{"formula": "GeLaNi2Si(110) slab", "sg": "I4mm", "case": "d_slab = 8.2 Å", "xc": "DFT-LDA", "remark": "doubtful: it includes the strain energy of another functional's geometry", "E_surf [J/m^2]": 1.6}
{"formula": "CoGe2Ni2PdSi2", "sg": "Pm", "xc": "DFT (PBE)", "volume [Å³/atom]": 14}
{"formula": "zinc-blende BP(110) slab", "case": "d_slab = 20.8 Å", "xc": "r2SCAN+D3(BJ)", "remark": "doubtful: it includes the strain energy of another functional's geometry", "E_surf [J/m^2]": 2.4}
{"formula": "As4I4IrRh3", "case": "two-dimensional structure", "xc": "DFT (PBE)", "work function Φ [eV]": 4.6}
{"formula": "AlInN2", "sg": "P3m1", "case": "neutral In vacancy, 36-atom simulation cell", "xc": "HSE06 hybrid DFT", "remark": "doubtful", "calculated maximum gap around the Fermi energy [eV]": 0.746, "experimental value": "Al0.5In0.5N (alloy, wurtzite, P63mc): optical gap = 2.56 eV (film, sputtered on sapphire, degenerate n-type 10^20-10^21 cm-3, Burstein-Moss shifted)"}
{"formula": "Cd2ClI3", "sg": "R-3m", "xc": "PBEsol+D3", "CBM effective mass [m₀]": 0.56}
{"formula": "PdPtSi(100) slab", "sg": "I-4m2", "case": "d_slab = 10.1 Å", "xc": "vdW-DF-cx", "calculated VBM–CBM gap [eV]": 0.0}
{"formula": "HfO4Zr(010) slab", "sg": "P21/m", "case": "d_slab = 3.6 Å", "xc": "DFT (PBE)", "E_surf [J/m^2]": 0.8}
{"formula": "Hf2Se6Zr", "sg": "C2/m", "case": "two-dimensional structure, 1 ML", "xc": "rev-vdW-DF2", "calculated VBM–CBM gap [eV]": 0.4}
{"formula": "NbCu", "sg": "P63/mmc", "case": "(11-20) surface, 8.0 Å film", "xc": "RPBE", "calculated VBM–CBM gap [eV]": 0.0}
{"formula": "zinc-blende InP(110) slab", "case": "d_slab = 6.2 Å", "xc": "WC", "remark": "doubtful: it includes the strain energy of another functional's geometry", "E_surf [J/m^2]": 0.7, "experimental value": "surface energy = 0.86 J/m² ((110) face, fracture surface energy)"}
{"formula": "PdAu3", "case": "(111) film, about 9 Å thick, with Cd for the outermost Au", "xc": "LDA (VWN)", "remark": "doubtful", "density of states within about 0.2 eV of the Fermi energy [states/eV per atom]": 0.401}
{"formula": "Nb3Ta", "sg": "Fm-3m", "xc": "WC+SOC", "density of states within about 0.2 eV of the Fermi energy [states/eV per atom]": 1.523, "avg. Fermi velocity v_F [10⁵ m/s]": 5.030}
{"formula": "rutile HfO2(001) slab", "sg": "P42/mnm", "case": "d_slab = 8.0 Å", "xc": "WC", "E_vac − E_CBM [eV]": 2.0, "experimental value": "HfO2 (phase not stated): electron affinity = 2.5 eV"}
{"formula": "Zn5S3SeTe", "sg": "Imm2", "case": "(100) surface, 5.9 Å film", "xc": "LAK", "E_vac − E_CBM [eV]": 3.4}
{"formula": "IrSi(001) slab", "sg": "P213", "case": "d_slab = 4.7 Å", "xc": "DFT-LDA", "remark": "doubtful: it includes the strain energy of another functional's geometry", "E_surf [J/m^2]": 1.9}
{"formula": "OPaS", "sg": "F-43m", "case": "As-for-S substitution, 1-in-8 replacement", "xc": "r2SCAN meta-GGA", "ΔE_sub [eV]": 2.1}
{"formula": "W2Ni", "sg": "I4/mmm", "case": "(110) surface, 9.0 Å film", "xc": "DFT (PBE)", "E_surf [J/m^2]": 2.8}
{"formula": "Al5NP4", "sg": "Imm2", "xc": "PBE+D3(BJ)", "remark": "doubtful: it includes the strain energy of another functional's geometry", "formation energy [eV/atom]": -0.7}
{"formula": "Au2Ca2Pb(100) slab", "sg": "P4/mbm", "case": "d_slab = 7.8 Å", "xc": "PBE+D3", "remark": "doubtful", "density of states within about 0.2 eV of the Fermi energy [states/eV per atom]": 0.557}
{"formula": "3R-CS2Ta2", "xc": "PBE+D3(BJ)", "volume [Å³/atom]": 15}
{"formula": "LiNaNbO6Ta", "sg": "R3", "xc": "DFT (PBEsol)", "single-crystal elastic constant C44 [GPa]": 21.41, "maximum zone-centre phonon frequency ω_max of the modelled cell [cm^-1]": 785.3, "energy of mixing ΔE_mix (reference states: NaLiNb2O6 and NaLiTa2O6, both in space group R3) [meV atom⁻¹]": 1.028, "VRH Poisson's ratio": 0.303, "longitudinal wave velocity of the polycrystalline aggregate [km/s]": 4.901, "aggregate shear-wave velocity V_S [km/s]": 2.605}
{"formula": "alpha-O2Pt", "sg": "P-3m1", "case": "two-dimensional structure, 1 ML", "xc": "DFT (PBEsol)", "calculated VBM–CBM gap [eV]": 1.7, "experimental value": "O2Pt (P-3m1): band gap = 1.8 eV (nanostructure, quoted from Jin et al.)"}
{"formula": "As2Ga3Sb(100) slab", "sg": "I-4m2", "case": "d_slab = 8.2 Å", "xc": "DFT (PBEsol)", "E_surf [J/m^2]": 0.6}